Task: estimate the r2SCAN result for neutral Al_Mg (4-fold site) in Mg2GaAl3O8 (R3m) (56-atom supercell).
Answer: average outward movement of the atoms coordinating the defect site -0.133 Å and maximum host-atom displacement Δr_max 0.150 Å

Task: estimate the MACE-MPA-0 (machine-learned potential) result for Fe2CoNi (Pmmm).
Answer: G_H 50.44 GPa, isotropic Young's modulus in the Voigt–Reuss–Hill (VRH) scheme 135.8 GPa, Hill-averaged Poisson ratio 0.346, aggregate compressional wave velocity V_P 5.082 km/s, transverse sound velocity v_t of the polycrystalline aggregate 2.466 km/s and θ_D from the mean sound velocity 365.7 K

Q: What does PBEsol give for neutral V_Ba (4-fold site) in Ba5Mg4In4 (P-1) (vs. pure elements, 26 atoms/cell)?
A: The ΔE_f is 1.11 eV.

Task: estimate the MS1 result for a (10-10)-oriented surface of VAu3 (P63/mmc) (9.9 Å thick film) (remark: not the ground state).
Answer: magnetization M 0.67 Bohr magnetons per atom

Q: What does PBEsol give for Ru2RhAl3 (P4/mmm)?
A: The computed band-gap energy is 0.00 eV.

Task: estimate the HSE06 result for a (11-20)-oriented surface of BaOsFeO6 (P312) (7.6 Å thick film).
Answer: electron affinity χ 5.15 eV

Task: estimate the r2SCAN+D3(BJ) result for Pt3TeSe3S2 (Cm).
Answer: calculated density 8.840 g/cm³, average nearest-neighbor distance ⟨d_NN⟩ 2.463 Å, cell parameter a 12.36 Å, b-axis lattice constant 3.719 Å, c-axis lattice parameter 8.392 Å and ∠(a, c) of the conventional cell 98.98 deg

Task: estimate the rVV10 result for neutral Te_i in W2TiMoTe8 (Pmm2) (24-atom supercell).
Answer: DOS near E_F (about ±0.4 eV) 0.311 states/eV per atom

Q: What does HISS give for a (0 0 1)-oriented surface of Ni2Cu (I41/amd) (5.2 Å thick film) (remark: doubtful)?
A: The magnetization M is 0.61 Bohr magnetons per atom.

Task: estimate the r2SCAN result for a neutral Ca vacancy (next to 3 Ca, 1 Mg and 12 Pd) in Ca3MgPd8 (P1) (36-atom cell, from the pure elements).
Answer: ΔE_f 2.09 eV

Task: estimate the vdW-DF3-opt1 result for Cd_Si in 1T-silicon ditelluride (site fraction 1/9) (remark: doubtful).
Answer: DOS near E_F (about ±0.4 eV) 0.455 states/eV per atom

Q: What does r2SCAN give for the (010) surface of Sr2PdAg (P21/m) (9.2 Å film)?
A: The surface energy is 0.67 J/m^2.

Q: What does r2SCAN give for a (11-20)-oriented surface of Ca4N2ClI (R-3m) (7.4 Å thick film)?
A: The IP is 3.26 eV.

Task: estimate the HSE06 result for neutral V_Cu in AgCu2Al2 (P4/mbm) (vs. pure elements, 40 atoms/cell) (remark: doubtful: it includes the strain energy of another functional's geometry).
Answer: ΔE_f 0.31 eV

Q: What does PBEsol give for a (0 0 1)-oriented surface of Ti5MoMn6 (Immm) (12.5 Å thick film)?
A: The surface energy is 2.87 J/m^2.

Q: What does r2SCAN give for Sr4Ti2MoRuO12 (I4/mmm)?
A: The formation energy from the elements is -2.94 eV atom⁻¹.

Task: estimate the PBEsol+D3(BJ) result for a (1 0 0)-oriented surface of Mg2Cd3Te5 (I-4m2) (9.2 Å thick film).
Answer: IP 5.48 eV

Q: What does r2SCAN+SOC give for La3In3Ga (P-1)?
A: The DOS near E_F (about ±0.4 eV) is 0.771 states/eV per atom.

Q: What does rev-vdW-DF2 give for N_C in Ta2CSeTe (P3m1) (site fraction 1/7)?
A: The ΔE_sub is -0.57 eV.

Task: estimate the r2SCAN result for the (100) surface of MgRuGa (Amm2) (10.5 Å film).
Answer: work function Φ 4.26 eV

Task: estimate the PBEsol result for a (0 0 1)-oriented surface of PdAu6In2 (C2/m) (8.0 Å thick film).
Answer: surface energy 1.14 J/m^2

Q: What does PBEsol+DMFT give for Zn_Mn in MnGaGe (P4/nmm) (site fraction 1/8)?
A: The maximum long-time d-shell magnetic moment in the paramagnetic phase is 2.521 μB and the highest instantaneous on-site magnetic moment of the d electrons is 2.967 μB.

Q: What does HSE06 give for neutral V_B (site 4 of 4) in GaB2P3 (Cm) (vs. pure elements, 24 atoms/cell) (remark: doubtful: it includes the strain energy of another functional's geometry)?
A: The ΔE_f is 2.57 eV.

Task: estimate the PET-OMAD-S+D3(BJ) (machine-learned potential) result for AuCuIn2Te4 (Fmm2).
Answer: volume per atom 30.1 Å^3/atom

Q: What does PBEsol give for UIr3 (Pm-3m)?
A: The volume per atom is 16.0 Å^3/atom.
Experiment gives UIr3 (Pm-3m) a volume of 16.28 Å³/atom (diffraction).

Task: estimate the WC result for a (1 0 1)-oriented surface of Ru2PtGa3 (P4/mmm) (8.6 Å thick film) (remark: doubtful: it includes the strain energy of another functional's geometry).
Answer: surface energy 2.16 J/m^2

Q: What does vdW-DF3-opt1 give for a (0 0 1)-oriented surface of Sc2TiO5 (Cmcm) (5.0 Å thick film)?
A: The electron affinity χ is 2.16 eV.

Task: estimate the PBEsol result for a (11-20)-oriented surface of Co2PdNi (P-6m2) (7.7 Å thick film).
Answer: magnetization M 1.17 Bohr magnetons per atom

Q: What does HISS give for a neutral S-on-Se antisite in V5Se2S2 (C2/m) (27-atom cell)?
A: The DOS near E_F (about ±0.4 eV) is 0.388 states/eV per atom.

Q: What does PBEsol give for neutral H_i in Au7Bi (Fm-3m) (32-atom supercell)?
A: The DOS near E_F (about ±0.4 eV) is 0.322 states/eV per atom.

Task: estimate the HSE06+D3(BJ) result for a neutral S vacancy (next to 2 Pt and 1 Ta) in TaPt2S2Se4 (Cm) (27-atom cell).
Answer: DOS near E_F (about ±0.4 eV) 0.255 states/eV per atom

Q: What does r2SCAN give for neutral V_Al (site 1 of 2) in Al3B2As5 (I-4m2) (50-atom supercell)?
A: The average outward movement of the atoms coordinating the defect site is -0.251 Å and the maximum host-atom displacement Δr_max is 0.347 Å.